Computed values

compound; space group; system; method; calculated minimum direct band gap [eV]; measured
BaTl2Te4; Cccm; -; HSE; 0.969; -
chalcopyrite CuGaSe2; I-42d, no. 122; -; HSE; 1.359; band gap 1.7 eV (chalcopyrite, 298 K)
Bi6Ca4O13; Amm2, no. 38; at 20 GPa; TASK; 2.670; Bi6Ca4O13 (Amm2) at ambient pressure: band gap 2.82 eV (powder, diffuse reflectance)
half-Heusler GeNiZr; F-43m, no. 216; +3% biaxial strain in the (001) plane; LDA (VWN); 0.876; -